Calculated properties

* VFe intermetallic (Cmmm): PBEsol electronic density of states near the Fermi level (within about 0.4 eV) 0.943 states/eV per atom, largest on-site spin moment 1.502 Bohr magnetons [lab value: VFe (CsCl type, ordered, Pm-3m): ordered moment = 1.14 μB (for Fe, approximate, derived from sublattice moments of 80% ordered sample)]
* scandium indium gallium oxide (ScIn2GaO6) (R3): PBE conduction-band effective mass 0.28 m0
* GdY2Ni3Ga intermetallic (Cmcm): PBE+U a 4.115 Å, b-axis length 9.892 Å, cell parameter along the c axis 13.23 Å
* cesium lithium bismuth oxide (CsLi6BiO6) (R-3m): mBJ calculated energy band gap 2.43 eV
* ordered Zr0.5Ti0.5Si2 (Amm2), +1% uniaxial deformation along [010]: PBE maximum first-shell bond length around titanium 2.808 Å, mean lateral strain ε_lat -0.281 %
* zinc blende GaP, -1% uniaxial deformation along [110]: r2SCAN atomic volume 20.1 Å^3/atom [lab value: unstrained GaP (F-43m): volume = 20.24 Å³/atom (diffraction)]
* MnP-type SnPd, -0.5% (010) biaxial strain: RPBE atomic volume 20.6 Å^3/atom [lab value: unstrained SnPd (Pnma): volume = 18.74 Å³/atom (diffraction)]
* YAlN2 (I41/amd): MACE-MPA-0+D3(BJ) (machine-learned potential) atomic volume 11.7 Å^3/atom
* ordered Hf0.5Zr0.5Se1.5Te0.5 (P3m1), -0.5% (0001) biaxial strain: LDA electronic density of states near the Fermi level (within about 0.2 eV) 0.201 states/eV per atom
* magnesium beryllium selenide (MgBeSe2) (R-3m): PBE atomic volume 17.8 Å^3/atom
* CaSn intermetallic (Cmcm): WC atomic volume 29.6 Å^3/atom
* Na2HPO4 (P2_1), +1% uniaxial deformation along [010]: PBEsol energy relative to the unstrained structure 0.175 meV per atom, tension-positive uniaxial stress 0.596 GPa
* cesium lead zinc bromide (Cs2PbZnBr6) (I4/m): PBE conduction-band effective mass 0.29 m0
* 4H-SiC, -1% uniaxial deformation along [11-20]: PBEsol energy relative to the unstrained structure 1.750 meV per atom, tension-positive uniaxial stress -4.761 GPa
* WReSe2Te2 (P3m1): MS2 electronic density of states near the Fermi level (within about 0.2 eV) 0.616 states/eV per atom
* ordered Hf0.5Ti0.5O2 (I4_1md): PBE atomic volume 11.7 Å^3/atom